{"compound": "GaTaAs", "space_group": "No. 129", "method": "LDA", "formation energy from the elements [eV atom⁻¹]": -0.41}
{"compound": "ZnCd2MgS4", "space_group": "No. 25", "method": "r2SCAN", "theoretical band gap [eV]": 2.26}
{"compound": "chalcopyrite ZnGeP2", "space_group": "I-42d", "system": "+1.12% shear strain between [100] and [001]", "method": "LDA", "strain energy per atom [meV per atom]": 0.523, "τ [GPa]": 0.773}
{"compound": "Hg4CdS3Te2", "space_group": "No. 160", "method": "PET-MAD-S 1.6 (machine-learned potential)", "formation energy from the elements [eV atom⁻¹]": -0.26}
{"compound": "Mg2GeO4", "space_group": "No. 227", "method": "GW (G₀W₀@HSE06)", "theoretical direct gap Eg,dir [eV]": 6.686, "experiment": "Mg2GeO4 (spinel, Fd-3m): optical gap 5.1 eV (film, spectroscopic ellipsometry)"}
{"compound": "Al4Cu2MoNb", "space_group": "No. 115", "method": "r2SCAN", "phonon-induced electrical resistivity parallel to the basal plane at 300 K [micro-ohm cm]": 49.26, "phonon-limited resistivity along the c axis at 300 K [micro-ohm cm]": 52.93, "electron-phonon mass enhancement parameter λ": 0.698, "electron MFP at 300 K [nm]": 3.283}
{"compound": "TeSe2", "space_group": "No. 5", "method": "LDA", "remark": "doubtful: it relaxed to a cell whose proportions differ from the given one's by over 8%", "formation energy from the elements [eV atom⁻¹]": -0.01}
{"compound": "Al2GaP3", "space_group": "No. 44", "system": "ε_[100] = -1%, uniaxial", "method": "r2SCAN", "atomic volume [Å3/atom]": 20.3}
{"compound": "NbRbF3", "space_group": "No. 221", "method": "r2SCAN", "remark": "doubtful: the cells may be in different spin or electronic states, so their differences needn't come from the stated change", "calculated density [g cm⁻³]": 4.848, "average distance from each atom to its closest neighbor [Å]": 2.339, "cell length a [Å]": 4.320, "⟨d⟩ from the Nb site to its 6 NNs [Å]": 2.160}
{"compound": "Zn2RuY3", "space_group": "No. 123", "method": "optB88-vdW", "frequency of the lowest Γ-point optical mode (negative values denote imaginary frequencies) [cm-1]": 75.24}
{"compound": "GeSi3", "space_group": "No. 148", "system": "ε_[0001] = +1%, uniaxial", "method": "r2SCAN", "atomic volume [Å3/atom]": 19.0}
{"compound": "AlGeO3", "space_group": "No. 162", "system": "10 GPa", "method": "G0W0+BSE", "binding energy of the lowest zero-momentum exciton [eV]": 0.484, "first bright exciton energy EX [eV]": 6.528, "n(589 nm) with excitonic effects": 1.798}
{"compound": "BiNaK2", "space_group": "No. 216", "method": "MACE-MPA-0 (machine-learned potential)", "remark": "without LO-TO splitting", "top zone-centre optical mode [cm-1]": 125}
{"compound": "SnNbTiC", "space_group": "No. 187", "method": "rMS-RPBEl", "density of electronic states g(E) within roughly 0.2 eV on either side of the Fermi level [states/eV per atom]": 0.579}
{"compound": "CrC", "space_group": "Fm-3m", "system": "+1.6% biaxial strain in the (110) plane", "method": "r2SCAN+SOC", "density of electronic states g(E) within roughly 0.2 eV on either side of the Fermi level [states/eV per atom]": 0.377, "largest local magnetic moment (spin contribution) [Bohr magnetons]": 2.202, "magnitude of the largest atomic orbital magnetic moment [Bohr magnetons]": 0.020}
{"compound": "PdTiSi", "space_group": "No. 187", "method": "LDA", "formation energy from the elements [eV atom⁻¹]": -0.82}
{"compound": "Al4CuNbTi2", "space_group": "No. 47", "method": "r2SCAN", "formation energy from the elements [eV atom⁻¹]": -0.42}
{"compound": "ZnMgO2", "space_group": "No. 164", "system": "ε_[0001] = +0.5%, uniaxial", "method": "DD-r2SCANH", "theoretical direct gap Eg,dir [eV]": 4.802, "experiment": "ZnMgO2 (alloy, P63mc): band gap 4.5 eV (film)"}
{"compound": "PtAgMo", "space_group": "No. 107", "method": "PBEsol", "in-plane ρ0 × λ (⊥ c) [10⁻¹⁶ Ω m²]": 8.550, "ρ0λ along c [10⁻¹⁶ Ω m²]": 14.09, "Poisson's ratio (Voigt–Reuss–Hill average)": 0.304, "speed of sound (longitudinal, polycrystalline) [km s⁻¹]": 4.854, "transverse acoustic velocity vT in polycrystalline form [km s⁻¹]": 2.574, "θD from elastic constants [K]": 343.6}
{"compound": "HfTiPb2O6", "space_group": "No. 99", "method": "TPSSh", "theoretical direct gap Eg,dir [eV]": 2.942}
{"compound": "Hg2MgS3", "space_group": "No. 9", "method": "PBEsol", "frequency of the lowest Γ-point optical mode (negative values denote imaginary frequencies) [cm-1]": 23.43}
{"compound": "InAl3Zn2O8", "space_group": "No. 166", "method": "LDA (VWN)", "theoretical direct gap Eg,dir [eV]": 2.955}
{"compound": "BiSrKI6", "space_group": "No. 149", "method": "PBEsol", "second-order elastic constant C33 [GPa]": 9.97, "second-order elastic constant C44 [GPa]": 3.42, "Poisson's ratio (Voigt–Reuss–Hill average)": 0.360, "speed of sound (longitudinal, polycrystalline) [km s⁻¹]": 1.785, "transverse acoustic velocity vT in polycrystalline form [km s⁻¹]": 0.835, "θD from elastic constants [K]": 77.61}
{"compound": "MgAg2GeSe4", "space_group": "I-42m", "method": "r2SCAN", "remark": "without LO-TO splitting", "top zone-centre optical mode [cm-1]": 287}